DFT results

| formula | space group | theory | remark | result | measured |
|---|---|---|---|---|---|
| claudetite I (As₂O₃) | - | vdW-DF3-opt2 | - | a 4.524 angstrom; b lattice parameter 12.861 angstrom; lattice constant c 6.744 angstrom; interaxial angle β 127.11 ° | a = 4.546, b = 13.001 Å (X-ray diffraction, on the paper's own axes) |
| SrSeO4 | P21/c | HSE06+D3 | - | a 6.828 angstrom; b lattice parameter 7.295 angstrom; lattice constant c 8.593 angstrom; interaxial angle β 127.10 ° | b = 7.34 Å (single crystal, single-crystal X-ray diffraction, on the paper's own axes) |
| bowieite (Rh₂S₃) | - | revTPSS | - | a 8.486 angstrom; b lattice parameter 5.995 angstrom; lattice constant c 6.144 angstrom | a = 8.462, b = 5.985, c = 6.138 Å (diffraction, on the paper's own axes) |
| tetragonal Ba₂TbNbO₆ | #87 | revPBE+D3 | - | a 5.971 angstrom; lattice constant c 8.545 angstrom | a = 5.984, c = 8.482 Å (diffraction) |
| orthorhombic CaTaO₂N | #26 | r2SCAN+D4 | - | a 7.775 angstrom; b lattice parameter 5.546 angstrom; lattice constant c 5.655 angstrom | - |
| RhPb | P6/mmm | vdW-DF3-opt2 | - | a 5.710 angstrom; lattice constant c 4.482 angstrom | a = 5.678, c = 4.428 Å (diffraction) |
| cubic BaTiO₃ | - | PBE+D3 | - | a 3.992 angstrom | a = 3.98 Å (E2_1 (perovskite type), listed as cubic, diffraction) |
| AlB2-type CrB₂ | - | r2SCAN | - | a 2.964 angstrom; lattice constant c 3.082 angstrom | a = 2.969 Å (hexagonal) |
| tetragonal CsO₂ | #139 | LAK | - | a 4.381 angstrom; lattice constant c 7.298 angstrom | a = 6.293 Å (tetragonal) |
| alpha-Cr | - | optB88-vdW | - | a 2.856 angstrom | a = 2.885 Å (annealed, X-ray diffraction) |
| α-GaTe | - | PBEsol | - | a 17.359 angstrom; b lattice parameter 4.080 angstrom; lattice constant c 10.443 angstrom; interaxial angle β 104.29 ° | a = 17.404, b = 4.077, c = 10.456 Å (on the paper's own axes) |
| geikielite (MgTiO3) | R-3 | PBE | - | a 5.097 angstrom; lattice constant c 14.033 angstrom | a = 5.056, c = 13.902 Å (geikielite, powder, 298 K, average of database entries) |
| ZnSe | - | LAK | - | a 5.749 angstrom | a = 5.67 Å (298 K) |
| rhombohedral BiI₃ | #148 | r2SCAN | - | a 7.702 angstrom; lattice constant c 21.708 angstrom | a = 7.516 Å (BiI3 type) |
| Ni3S2 | R32 | r2SCANh | - | a 5.667 angstrom; lattice constant c 7.007 angstrom | a = 5.741, c = 7.139 Å |
| orthorhombic Al₂W₃O₁₂ | #60 | rVV10 | - | a 12.665 angstrom; b lattice parameter 9.164 angstrom; lattice constant c 9.238 angstrom | - |
| chalcocyanite (CuSO₄) | - | PBE0 | - | a 8.386 angstrom; b lattice parameter 6.752 angstrom; lattice constant c 4.913 angstrom | a = 8.409, b = 6.709, c = 4.833 Å (diffraction, on the paper's own axes) |
| BGO (Bi₄Ge₃O₁₂) | - | LDA | - | a 10.359 angstrom | a = 10.52 Å |
| LiZnN | F-43m | PBE0 | - | a 4.866 angstrom | a = 4.877 Å (C1_b, ordered) |
| tetragonal Cs₂Hg₆S₇ | #102 | r2SCAN0 | - | a 14.083 angstrom; lattice constant c 4.189 angstrom | a = 14.063, c = 4.189 Å (tetragonal, 215 K) |
| CaIrO3 | Cmcm | LDA | - | a 3.145 angstrom; b lattice parameter 9.542 angstrom; lattice constant c 7.182 angstrom | a = 3.146, b = 9.864, c = 7.299 Å (powder X-ray diffraction, on the paper's own axes) |
| CuP2 | P21/c | rVV10 | - | a 5.826 angstrom; b lattice parameter 4.880 angstrom; lattice constant c 7.639 angstrom; interaxial angle β 112.21 ° | a = 5.8, b = 4.806, c = 7.526 Å (X-ray diffraction, on the paper's own axes) |
| orthorhombic Cs₂ZnGe₃Te₈ | #19 | PBE | - | a 8.315 angstrom; b lattice parameter 14.109 angstrom; lattice constant c 19.006 angstrom | a = 8.134, b = 13.114, c = 18.826 Å (293 K, diffraction, on the paper's own axes) |
| orthorhombic Re₂P | #62 | r2SCAN0 | - | a 5.482 angstrom; b lattice parameter 2.921 angstrom; lattice constant c 9.989 angstrom | a = 5.54, b = 2.939, c = 10.04 Å (diffraction, on the paper's own axes) |
| cubic Laves phase LaRu₂ | - | AM05 | - | a 7.589 angstrom | a = 7.702 Å (cubic Laves phase, MgCu2 type) |
| monoclinic K₃Nb₂AsSe₁₁ | #9 | r2SCAN-L | - | a 15.075 angstrom; b lattice parameter 13.117 angstrom; lattice constant c 10.027 angstrom; interaxial angle β 100.28 ° | - |
| δ-AlO(OH) | #31 | LAK | - | a 2.839 angstrom; b lattice parameter 4.272 angstrom; lattice constant c 4.748 angstrom | a = 2.83 Å (single crystal, 295 K, single-crystal X-ray diffraction, on the paper's own axes) |
| brunogeierite (Fe₂GeO₄) | - | B3LYP | - | a 8.494 angstrom | a = 8.413 Å (diffraction) |
| weissbergite (TlSbS2) | P-1 | LAK | it relaxed far from the starting structure | a 6.386 angstrom; b lattice parameter 6.995 angstrom; lattice constant c 12.243 angstrom; interaxial angle alpha 104.37 °; interaxial angle β 96.01 °; lattice angle γ 108.22 ° | a = 6.123, b = 6.293, c = 11.838 Å (on the paper's own axes) |
| monoclinic NiPS₃ | #12 | r2SCAN0 | - | a 5.859 angstrom; b lattice parameter 10.149 angstrom; lattice constant c 6.954 angstrom; interaxial angle β 106.54 ° | a = 5.808, b = 10.095, c = 6.63 Å (powder X-ray diffraction, on the paper's own axes) |
| spinel ZnFe2O4 | Fd-3m | r2SCAN+D3 | - | a 8.403 angstrom | a = 8.44 Å |
| chalcopyrite CdGeAs₂ | - | r2SCAN0 | - | a 5.947 angstrom; lattice constant c 11.215 angstrom | a = 5.943, c = 11.217 Å (tetragonal) |